First-principles data

| compound | space group | case | method | average volume per atom [A^3/atom] | measured |
|---|---|---|---|---|---|
| Ba₂TiSnS₆ | No. 225 | - | DFT-PBEsol | 23.2 | - |
| HfTiSe3Te | P3m1 | - | HSE06+D3(BJ) | 22.9 | - |
| Na2LiPO4 | I-42m | - | DFT-PBEsol | 12.2 | - |
| Ta₃NbMo₂ | No. 123 | - | HSE12s | 17.0 | - |
| MgCaTe₂ | No. 123 | - | PBEsol+D3 | 28.5 | - |
| Ga2S2Te | I41md | - | DFT (r2SCAN) | 26.1 | - |
| Sr₄BaS₅ | No. 139 | - | hybrid DFT (HSE06) | 28.7 | - |
| AlB2-type TaB₂ | - | -1% uniaxial strain along [11-20] | DFT-PBEsol | 9.0 | unstrained TaB2 (P6/mmm): volume 8.93 Å³/atom (diffraction) |
| BaCa5Ga2O2 | I4/mmm | - | DFT-PBEsol | 22.6 | - |
| BaSrO₈ | No. 5 | - | MACE-MPA-0 (machine-learned potential) | 14.0 | - |
| NaAg₃TiS₄ | No. 215 | - | PET-MAD-S 1.6 (machine-learned potential) | 24.3 | - |
| LiY₂Ag | No. 123 | - | DFT-PBEsol | 23.8 | - |